compound & space group & theory & atomic volume [A^3/atom] & expt. \\
\hline
O12 Ru3 Tl2 U1 & P1, triclinic & r²SCAN & 15.6 & - \\
C3H6MnN4O4 & Pca2_1, orthorhombic & r²SCAN+rVV10 & 9.2 & volume = 9.63 Å³/atom (293 K, diffraction) \\
Al2 Mg1 Pt2 Y1 & P-3m1, trigonal & r²SCAN & 18.2 & - \\
Br1 In1 S1 & P2_1/c, monoclinic & r²SCAN+rVV10 & 26.6 & - \\
C1 La1 Na2 O7 P1 & P2_1/m, monoclinic & r²SCAN & 14.5 & - \\
Ba3Pd4Sb4 & Pmmm & r²SCAN+rVV10 & 27.0 & - \\
Nb4SnC2Bi & P-6m2 & r²SCAN & 16.4 & - \\
Al3 Au6 Sr1 & P1, triclinic & r²SCAN & 20.2 & - \\
La6Ag5Sb & Immm & r²SCAN & 28.3 & - \\
TiBi4 & Ibam & r²SCAN+rVV10 & 28.5 & - \\
TlSrO2Br & P21/m & r²SCAN+rVV10 & 24.3 & - \\
C8H10CuNS & R3, rhombohedral & r²SCAN+rVV10 & 9.8 & - \\
Ca3 Sn5 Zn6 & Pmmn, orthorhombic & r²SCAN & 22.5 & - \\
Ir2 La1 Nb1 Ti1 & I-4m2, tetragonal & r²SCAN & 20.6 & - \\
ordered Mn2Ga0.5Al0.5 & P-1, triclinic & r²SCAN & 14.4 & - \\
Ti2CoB2 & Cmmm & r²SCAN & 10.5 & - \\
Cu1 Mn5 O24 P6 & P1, triclinic & r²SCAN+U & 11.7 & - \\
Cs2NaInAt6 & Fm-3m & r²SCAN+rVV10 & 46.4 & - \\
Ag1 C1 La2 & Cmcm, orthorhombic & r²SCAN & 24.1 & - \\
F6 H1 Pt1 & C2/m, monoclinic & r²SCAN+rVV10 & 12.0 & - \\
Au2 Ca3 Si3 & Cmcm, orthorhombic & r²SCAN & 22.1 & - \\
Lu4B3C4 & P-1 & r²SCAN & 12.5 & - \\
ordered Mg0.75Zn0.25O & Cmmm, orthorhombic & r²SCAN & 9.4 & - \\
Au4 Y1 Zn2 & I4/mmm, tetragonal & r²SCAN & 18.1 & - \\
Hf1 P5 Y4 & I4/mmm, tetragonal & r²SCAN & 21.7 & - \\
Al1 Mg2 S8 Ti3 & R-3m, rhombohedral & r²SCAN & 19.7 & - \\
Zr3Ir2CuGa2Al & Amm2 & r²SCAN & 16.9 & - \\
CsInTe2 & C2/c & r²SCAN+rVV10 & 42.9 & volume = 42.56 Å³/atom (293 K, diffraction) \\
TlZnScCl6 & P-31c & r²SCAN+rVV10 & 27.5 & - \\
Au1 Ba2 In4 Pd1 & Amm2, orthorhombic & r²SCAN & 28.1 & - \\
NaInSiF6 & P312 & r²SCAN & 16.1 & - \\
Br13 Cu2 & P-1, triclinic & r²SCAN+rVV10 & 30.6 & - \\